Computed values

We ran DFT-HSE06 on a Ni-for-Cu substitution in CuLaO2 in P63/mmc (1 of 8 replaced) and found that its calculated ε(lowest unoccupied) − ε(highest occupied) is 1.962 eV, its net μ_spin per cell is 1 μ_B and its largest atomic spin magnetic moment is 0.957 μ_B.
When a Sc-for-Ta substitution in Co4FeTa in F-43m (1 of 4 replaced) is calculated with DFT-r2SCAN, the cell parameter a is 6.647 angstrom, the average distance from the dopant site to its 16 nearest neighbors is 2.815 angstrom and the per-atom volume change ΔV/V0 is 1.216 %.
When a Pt-for-Cu substitution in AlCu2Ti in P63/mmc (1 of 16 replaced) is calculated with DFT-HSE06, the substitutional energy is -2.01 eV.
When V substituting for Mo in Ta4Mo2RuCo in R-3m (1 in 8) is calculated with DFT-PBEsol, the substitutional energy is 0.26 eV.
When V substituting for W (site 3 of 4) in Cr3W4CN6 in P3m1 (25% V) is calculated with WC, the N(E) within ~0.4 eV of EF is 0.578 states/eV per atom.
When a two-dimensional crystal of 1T-calcium diiodide (4 layers thick) is calculated with r2SCAN+D3(BJ), the conduction band minimum below the vacuum level is 2.78 eV.
We ran DFT-r2SCAN on a Zn-for-Ga substitution in GaO5ScSr2 in Cm (1 of 4 replaced) (remark: doubtful: the moment doesn't fit the electron count, so bands are partly filled on this k-mesh) and found that its net μ_spin per cell is 0.776 μ_B and its largest atomic spin magnetic moment is 0.136 μ_B.
When the (010) AuCs2O4Pd surface in Amm2 (film thickness 7.8 Å) is calculated with DFT-PBEsol, the work function is 3.75 eV.
We ran DFT-PBEsol on indium monobismuthide in I4/m and found that its cell volume per atom is 29.4 Å3/atom. When InBi (P4/nmm) is measured, the volume is 29.88 Å³/atom (diffraction).
We ran DFT-PBEsol on Ti3RuPd4 in P4/mmm and found that its N(E) within ~0.2 eV of EF is 0.560 states/eV per atom.
When the (10-11) surface of Mg2PbF6 in P-31m (10.3 Å film) is calculated with DFT-HSE06, the valence band maximum below the vacuum level is 8.42 eV.
When a N-for-C substitution (site 5 of 6) in C6Si3Ta2Ti in P3m1 (1 of 18 replaced) is calculated with AM05, the N(E) within ~0.4 eV of EF is 0.317 states/eV per atom.
We ran DFT-PBEsol on Ni substituting for Co in HfCo2 in Fd-3m (1 in 16) and found that its substitutional energy is -0.11 eV.
We ran PET-MAD-S 1.6 (machine-learned potential) on Pd7Sn8 in P2/m and found that its cell volume per atom is 20.2 Å3/atom.
When SrIn2I4 in C2/m is calculated with HSE12, the calculated band gap is 3.37 eV.
When HfNi2Si2 in I4/mmm is calculated with DFT-r2SCAN, the cell parameter a is 3.727 angstrom and the cell parameter along the c axis is 9.607 angstrom.
When AgAuScY in P4mm is calculated with DFT-PBEsol, the Debye temperature derived from elastic moduli is 246.6 K.
We ran r2SCAN+SOC on the (010) Au2BaGeTe4 surface in I222 (film thickness 4.0 Å) (remark: doubtful: it includes the strain energy of another functional's geometry) and found that its surface formation energy is 0.19 J/m^2.
When a Cd-for-Au substitution in Au2Ti in I4/mmm (1 of 18 replaced) is calculated with N12, the N(E) within ~0.4 eV of EF is 0.909 states/eV per atom, the spin polarization P close to the Fermi level is 12.40 %, the net μ_spin per cell is 2.728 μ_B and the largest atomic spin magnetic moment is 0.281 μ_B.
We ran BLYP on a neutral vacant La site (next to 6 P) in La5P4Sb in C2/m (30 atoms per supercell, pure elements as reference) (remark: doubtful: it includes the strain energy of another functional's geometry) and found that its defect formation energy is 6.33 eV.
We ran DFT-r2SCAN on a neutral Pb-on-Ca antisite in CaPbTi2O6 in P4mm (40-atom cell) and found that its maximum host-atom displacement Δr_max is 0.169 angstrom.
We ran DFT-r2SCAN on Mo5TaW3 in Imm2 and found that its ΔHf is -0.06 eV per atom.
When a neutral Bi antisite on the Sc site (site 3 of 3) in BiSc4Se3 in Pmmm (32 atoms per supercell, pure elements as reference) is calculated with r2SCAN+SOC (remark: doubtful: it includes the strain energy of another functional's geometry), the defect formation energy is 4.28 eV.
When TaFeB4 in P6/mmm is calculated with DFT-PBEsol, the minimum optical phonon frequency ω_min at the Γ point (imaginary modes negative) is 93.74 cm-1.